## WMo3Se3S3Te2 (Pm)
HSE06@PBE results
computed widest gap near the Fermi level: 1.077 eV
computed gap between filled and empty levels: 1.077 eV

## rock-salt NaBr (Fm-3m)
HSE06@PBE results
computed widest gap near the Fermi level: 5.312 eV
computed gap between filled and empty levels: 5.312 eV
experiment: band gap 7.1 eV

## Al2TaNbO8 (Cm), Cd substituting for Al (site 1 of 2), 1 in 6
PBE results
computed widest gap near the Fermi level: 3.114 eV
computed gap between filled and empty levels: 0.368 eV

## AlBN2 (No. 156), Si dopant on a B site (site 1 of 4), 25% Si doping
HSEsol results
computed widest gap near the Fermi level: 3.342 eV
computed gap between filled and empty levels: 0.582 eV
net spin moment of the cell: 0.999 μB
largest spin moment on one atom: 0.139 μB

## lithium ruthenium nitride (LiRuN) (No. 186), biaxially strained by +1.6% in the ordered crystal's own (0001) plane
revPBE results
computed widest gap near the Fermi level: 0.337 eV
computed gap between filled and empty levels: 0.337 eV

## NaMnSb (P4/nmm)
vdW-DF2 results
computed widest gap near the Fermi level: 0.315 eV
computed gap between filled and empty levels: 0.315 eV

## gallium aluminum oxide (GaAlO3) (No. 8)
LDA results
computed widest gap near the Fermi level: 2.737 eV
computed gap between filled and empty levels: 2.737 eV
experiment: GaAlO3 (alloy, R-3c): band gap 6.45 eV (film, XPS energy-loss onset)

## alpha-CdSO4
r2SCANh results
computed widest gap near the Fermi level: 4.682 eV
computed gap between filled and empty levels: 4.682 eV

## GeBi2Se4 (No. 160), Li dopant on a Ge site, 1 of 4 replaced
LDA results
computed widest gap near the Fermi level: 0.204 eV
computed gap between filled and empty levels: 0.000 eV

## lead bismuth telluride (PbBi4Te7) (No. 164), neutral native Pb interstitial, 36 atoms/cell
r2SCAN+D3(BJ) results
computed widest gap near the Fermi level: 0.480 eV
computed gap between filled and empty levels: 0.000 eV
experiment: undoped PbBi4Te7 (P-3m1): band gap 0.2 eV

## scandium tantalum oxide (ScTaO4) (No. 7), neutral Ta vacancy, 24 atoms/cell
HSE06 results
computed widest gap near the Fermi level: 2.328 eV
computed gap between filled and empty levels: 2.196 eV
net spin moment of the cell: 3 μB
largest spin moment on one atom: 0.824 μB

## In2Ga2S3Se (No. 156), neutral antisite Ga on the In sublattice (next to 1 In and 3 Se), (0001)-oriented, in-plane biaxial strain of +1.5%, supercell size 32 atoms
HSE06@PBE results
computed widest gap near the Fermi level: 1.307 eV
computed gap between filled and empty levels: 1.307 eV